formula	symmetry	system	method	remark	result	expt.
Mg2SiO4	P-3m1	ε_biax = +3% in the (10-10) plane	HSE06+D3(BJ)	-	calculated E_gap 6.22 eV	unstrained Mg2SiO4 (Pnma): optical gap = 8.4 eV (optical absorption and reflectivity)
α-Si3N4	P31c	uniaxial strain ε = -0.8% along [0001]	GFN1-xTB (tight binding)	-	mean atomic volume 11.4 Å³ per atom	unstrained Si3N4 (P31c): volume = 10.49 Å³/atom (diffraction)
Ti2CoAl3	P4mm	-	PBEsol	-	mean atomic volume 14.4 Å³ per atom	-
FeCo6Ni	Pm	-	PET-OMat-S (machine-learned potential)	without LO-TO splitting	highest phonon wavenumber at q = 0 (without LO–TO splitting) 277 1/cm	-
Ge3S2Se	Immm	-	PET-OMat-S (machine-learned potential)	-	lowest optical-branch frequency at the BZ center (negative for an imaginary mode) -126.1 1/cm	-
Sc2O3	R-3c	pressure: 6 GPa	rigid-ion Morse (force field)	-	mean atomic volume 11.4 Å³ per atom	Sc2O3 (Ia-3) at ambient pressure: volume = 11.92 Å³/atom (diffraction)
NaYFe6O8	R-3	-	PBE+U	-	maximum spin magnetic moment on a single atom 3.730 Bohr magnetons	-
monoclinic RbH2PO4	P2_1/c	-	MACE-MPA-0 (machine-learned potential)	-	mean atomic volume 14.2 Å³ per atom	volume = 13.69 Å³/atom (diffraction)
InTe	-	ultrathin sheet	PBE	-	calculated smallest valence-to-conduction band gap at the same k-point 1.398 eV	-
ScAlN2	C2/m	-	PET-OMAD-S (machine-learned potential)	-	mean atomic volume 11.4 Å³ per atom	-
MgSiO3	R32	uniaxial strain ε = -2.4% along [1-100]	PBEsol+D3	doubtful	hole effective mass m_h* harmonically averaged over directions 2.574 m0	-
Li8GeO6	P6_3cm	-	PBE0@PBE	-	calculated E_gap 6.18 eV	-
WS3	P6/mmm	-	PBEsol	-	near-Fermi-level density of states (DOS, window half-width ≈ 0.4 eV) 0.519 states/eV per atom	-
Ni4AlSi	P-6m2	-	revTPSS	-	calculated E_gap 0.00 eV	-
Sr3ScCoO6	R-3c	-	r2SCAN	-	maximum spin magnetic moment on a single atom 0.000 Bohr magnetons	-
AlBNP	P-6m2	ε_biax = -2.4% in the (0001) plane	PBE+D3(BJ)	-	E_strain 32.61 meV per atom; mean biaxial stress (tension positive) -16.30 GPa	-
Ga3Al2As4Sb	R3m	-	PBE	-	calculated E_gap 0.00 eV	-
InGa2PBi2	I-4m2	-	LDA	-	elastic stiffness c33 76.17 GPa; elastic stiffness c44 27.92 GPa; Voigt-Reuss-Hill Poisson ratio ν_VRH 0.313; aggregate compressional wave velocity V_P 3.459 km/s; polycrystalline transverse sound velocity 1.803 km/s; θ_D from elastic constants 196.9 K	-
WMoSe4	P-6m2	ε_biax = -1.2% in the (0001) plane	PBE+D3(BJ)	-	calculated smallest valence-to-conduction band gap at the same k-point 1.456 eV	unstrained WMoSe4 (alloy, P63/mmc): smallest direct gap = 1.56 eV (optical absorption at room temperature)
Se	P3_221	pressure: 4.5 GPa	PBEsol	-	ρ_calc 6.118 g cm⁻³; average distance from each atom to its closest neighbor 2.467 angstrom; d_min(Se–any atom) 2.467 angstrom	Se (phase not stated) at ambient pressure: density = 4800 kg/m³ (at STP)
PtNi3Ge2Si2	Pm	+2.4% biaxial strain in the (100) plane	AM05	-	near-Fermi-level density of states (DOS, window half-width ≈ 0.2 eV) 0.337 states/eV per atom; E_strain 10.90 meV per atom; mean biaxial stress (tension positive) 4.985 GPa	-
NaMnO2	P-1	+0.5% uniaxial strain along [001]	PBE+U	doubtful: it includes the strain energy of another functional's geometry	E_strain -0.226 meV per atom	-
TlBiTe2	R-3m	-	SevenNet-0 (machine-learned potential)	-	mean atomic volume 36.4 Å³ per atom	-
MnSb	P63/mmc	-	PBEsol	-	near-Fermi-level density of states (DOS, window half-width ≈ 0.2 eV) 0.755 states/eV per atom; average band velocity magnitude at E_F 3.039 10⁵ m/s; spin polarization P close to the Fermi level -25.74 %; maximum spin magnetic moment on a single atom 2.876 Bohr magnetons	ordered moment = 3.3 μB (powder, for Mn, 293 K, form factor extrapolated to H = 0, neutron diffraction)